DFT results

Calculations on body-centered cubic lithium (+1.2% uniaxial strain along [001]) with MEAM (force field) yield an atomic volume of 21.8 Å3/atom. In the lab, unstrained Li (Im-3m) shows a volume of 21.61 Å³/atom (293 K, diffraction).

With DFT (LDA), we obtain for the magnesium mercury beryllium sulfide MgHgBeS3 (Imm2, #44) (-4.5% biaxial strain in the (001) plane) an atomic volume of 19.0 Å3/atom.

Calculations on ZrRhPtPd (Pmmm) with DFT-HSE06 yield an atomic volume of 15.6 Å3/atom.

Calculations on the Zr-Ag-Au compound ZrAg2Au (I4/mmm, #139) with DFT-PBEsol yield an atomic volume of 17.7 Å3/atom.

With SevenNet-l3i5 (machine-learned potential), we obtain for InGaPSb (P3m1, #156) an atomic volume of 28.1 Å3/atom.

Calculations on Cs4H2ClBr (P2/m, #10) (at 6 GPa) with DFT-r2SCAN yield an atomic volume of 28.7 Å3/atom.

With BEEF-vdW, we obtain for the Ir-Cu-Al compound IrCu2Al (F-43m, #216) an atomic volume of 13.3 Å3/atom.

With r²SCANh, we obtain for the rubidium gold selenide RbAuSe (Cmcm, #63) an atomic volume of 32.9 Å3/atom. In the lab, it shows a volume of 31.76 Å³/atom (diffraction).

With DFT-HSE06, we obtain for the Ir-Cu-Ni-Al compound Ir2CuNiAl4 (C222, #21) an atomic volume of 13.1 Å3/atom.

With MS0, we obtain for the Pd-Al compound Pd3Al (P63/mmc, #194) an atomic volume of 14.2 Å3/atom.

Calculations on CdHgSeTe (R3m, #160) with PET-OMAD-S (machine-learned potential) yield an atomic volume of 31.4 Å3/atom.

With HSE06+D3, we obtain for hcp argon (at 8 GPa) an atomic volume of 23.6 Å3/atom.

Calculations on SnPb3F4Br4 (Cm, #8) (-1.6% uniaxial strain along [010]) with rVV10 yield an atomic volume of 26.7 Å3/atom.

Calculations on KNbO3 (Amm2) (-2.4% biaxial strain in the (001) plane) with DFT-PBEsol yield an atomic volume of 12.5 Å3/atom. Measurements on unstrained KNbO3 (Amm2) find a volume of 12.94 Å³/atom (diffraction).

Calculations on AuCu (Pm-3m) with DFT-r2SCAN yield an atomic volume of 14.5 Å3/atom. As measured, AuCu (P4/mmm) has a volume of 14.39 Å³/atom (diffraction).

Calculations on the Ta-Ir-Ni compound TaIr2Ni (P4/mmm, #123) with DFT-PBEsol yield an atomic volume of 13.9 Å3/atom.

Calculations on iron germanide (Pm-3m, #221) with DFT-HSE06 yield an atomic volume of 11.5 Å3/atom. Experimentally, FeGe (P213) has a volume of 12.89 Å³/atom (diffraction).

Calculations on the cobalt platinum silicide CoPtSi4 (P4/mmm, #123) with HISS yield an atomic volume of 13.7 Å3/atom.

With DFT-r2SCAN, we obtain for Rb2Ga2SiGe (P-6m2, #187) (+3% biaxial strain in the (0001) plane) an atomic volume of 31.1 Å3/atom.

With PBEsol+D3(BJ), we obtain for Mg3HgS4 (P-43m) (at 1 GPa) an atomic volume of 22.6 Å3/atom.

With PET-OMat-S+D3(BJ) (machine-learned potential), we obtain for niobium dioxyfluoride (Cc, #9) an atomic volume of 14.8 Å3/atom.

With PBEsol+U, we obtain for NiY2GeO6 (R-3, #148) an atomic volume of 10.8 Å3/atom.

Calculations on KRbLaYTe4 (P2/m, #10) with DFT (LDA) yield an atomic volume of 35.5 Å3/atom.

Calculations on the Ni-Cu compound Ni3Cu2 (R-3m, #166) (at 8 GPa) with DFT-r2SCAN yield an atomic volume of 10.4 Å3/atom.